{"formula": "CdCu₃O₄", "sg": "Pm3̄n", "xc": "GGA-PBEsol", "reflectance at 589 nm [%]": 23.71, "refractive index at 589 nm": 1.696, "extinction coefficient at 589 nm": 1.275, "refractive index at 193 nm": 1.366, "extinction coefficient at 193 nm": 1.295}
{"formula": "LaFe4Al8", "sg": "I4/mmm", "case": "-0.75% biaxial strain in the (001) plane", "xc": "r2SCAN+rVV10", "net moment [μB per atom]": 0.56}
{"formula": "BeMgHgSe₃", "sg": "Cm", "xc": "TM", "remark": "doubtful", "hole mass (harmonic mean over directions) [m_e]": 0.390}
{"formula": "Rh₃Cu₂Ag₂", "sg": "Amm2", "xc": "PET-OMat-S (machine-learned potential)", "transverse speed of sound in a polycrystal [km/s]": 2.368, "elastic Debye temperature [K]": 323.4}
{"formula": "Ba₂HfO₄", "sg": "I4/mmm", "xc": "DFT-LDA", "volume [Å³ per atom]": 16.0}
{"formula": "powellite (calcium molybdate)", "experiment": "static permittivity = 9.5 (scheelite, ceramic, microwave, 2% Mo excess, sintered at 1000 C)", "xc": "GGA-PBEsol", "static permittivity": 11.8}
{"formula": "AgAl₂S₄", "sg": "P4̄2m", "xc": "GGA-PBEsol", "elastic constant C33 [GPa]": 62.17, "elastic constant C44 [GPa]": 17.91, "Poisson's ratio (Hill average)": 0.343}
{"formula": "HfScIr₂", "sg": "Fm3̄m", "xc": "HSE03", "density of states within about 0.2 eV of the Fermi level [states/eV per atom]": 0.695, "mean Fermi velocity [10⁵ m/s]": 5.232}
{"formula": "Nb₃PtO₈", "sg": "Cm", "xc": "HSE", "remark": "doubtful: it includes the strain energy of another functional's geometry", "energy of formation [eV per atom]": -2.16}
{"formula": "SrTa₂As₂O₁₁", "sg": "Cm", "xc": "GGA-PBEsol", "volume [Å³ per atom]": 14.7}
{"formula": "K2NiF4-type calcium orthogermanate", "case": "under biaxial strain of -0.75% in the (001) plane", "experiment": "unstrained Ca2GeO4 (Pnma): volume = 14.46 Å³/atom (295 K, diffraction)", "xc": "HSE", "volume [Å³ per atom]": 11.6}
{"formula": "Sc₄SnBiTe₂", "sg": "P2/m", "xc": "r2SCAN+D3(BJ)-ATM+SOC", "density of states within about 0.2 eV of the Fermi level [states/eV per atom]": 0.349}
{"formula": "AgHg₂InSe₄", "sg": "Ama2", "xc": "r²SCAN", "volume [Å³ per atom]": 28.9}
{"formula": "MnRh₂WO₈", "sg": "P2/m", "xc": "r²SCAN", "mean distance from the W site to its 6 nearest neighbours [Å]": 1.931}
{"formula": "CoNiPd2", "sg": "P-6m2", "xc": "r²SCAN", "volume [Å³ per atom]": 13.1}
{"formula": "IrCuS₄", "sg": "Cmmm", "xc": "GGA-PBEsol", "lowest optical phonon at the zone centre (negative if imaginary) [cm⁻¹]": -116.4}
{"formula": "CaRh₂S₆", "sg": "P3̄1m", "xc": "GGA-PBEsol", "remark": "without LO-TO splitting", "top optical phonon [cm⁻¹]": 345}
{"formula": "CsMnOsO₆", "sg": "P3̄1m", "xc": "r²SCAN", "volume [Å³ per atom]": 16.7}
{"formula": "Ba₂IrCoCd₄", "sg": "Amm2", "xc": "MS1", "net moment [μB per atom]": 0.20}
{"formula": "Rb₄F₃Br", "sg": "Pmmm", "xc": "DFT-LDA", "remark": "doubtful: it includes the strain energy of another functional's geometry", "energy of formation [eV per atom]": -2.51}
{"formula": "C₄H₇BrINS₂", "sg": "Cc", "xc": "HSE", "calculated band gap [eV]": 3.60}
{"formula": "ScTi₃Bi₂P₂", "sg": "P3̄m1", "case": "P3m1 site ordering, fraction of unlike pairs = 2%", "xc": "PET-OMAD-S (machine-learned potential)", "remark": "doubtful: a label or description may not fit the structure that was computed", "energy of formation [eV per atom]": -0.92}
{"formula": "NaBa₂Fe₂N₃", "sg": "C2/c", "xc": "HSE", "energy of formation [eV per atom]": -0.49}
{"formula": "ZrMg₂Ga", "sg": "I4/mmm", "xc": "GGA-PBEsol", "volume [Å³ per atom]": 20.0}
{"formula": "GdScSn", "sg": "I4/mmm", "xc": "GGA-PBEsol", "volume [Å³ per atom]": 26.1}
{"formula": "V₄WC₄O", "sg": "R3̄m", "xc": "GGA-PBEsol", "elastic constant C33 [GPa]": 469.3, "elastic constant C44 [GPa]": 112.4, "Poisson's ratio (Hill average)": 0.305, "longitudinal speed of sound in a polycrystal [km/s]": 7.734, "transverse speed of sound in a polycrystal [km/s]": 4.094, "elastic Debye temperature [K]": 650.8}
{"formula": "RhCu4Al5", "sg": "C2/m", "xc": "r²SCAN", "density of states within about 0.2 eV of the Fermi level [states/eV per atom]": 0.261, "shear modulus (Hill average) [GPa]": 76.52, "Young's modulus (Hill average) [GPa]": 193.5, "Poisson's ratio (Hill average)": 0.264, "longitudinal speed of sound in a polycrystal [km/s]": 6.377, "transverse speed of sound in a polycrystal [km/s]": 3.609}
{"formula": "NaSrSb", "sg": "P6₃/mmc", "xc": "GGA-PBEsol", "lowest optical phonon at the zone centre (negative if imaginary) [cm⁻¹]": 67.60}
{"formula": "Hg₃WN₄", "sg": "I4̄2m", "case": "ε_[001] = -2%, uniaxial", "xc": "GGA-PBEsol", "density of states within about 0.2 eV of the Fermi level [states/eV per atom]": 0.155, "energy relative to the unstrained cell [meV/atom]": 1.186, "uniaxial stress, positive in tension [GPa]": -1.111}
{"formula": "FePSe", "sg": "P2₁/c", "case": "ε_[001] = +1.5%, uniaxial", "xc": "HSE", "volume [Å³ per atom]": 14.3}
{"formula": "Mg₂PdH₄", "sg": "I4/mmm", "xc": "RPA@r2SCAN", "energy of formation [eV per atom]": -0.22}
{"formula": "B₃AlN₃As", "sg": "Pmm2", "xc": "r²SCAN", "volume [Å³ per atom]": 10.1}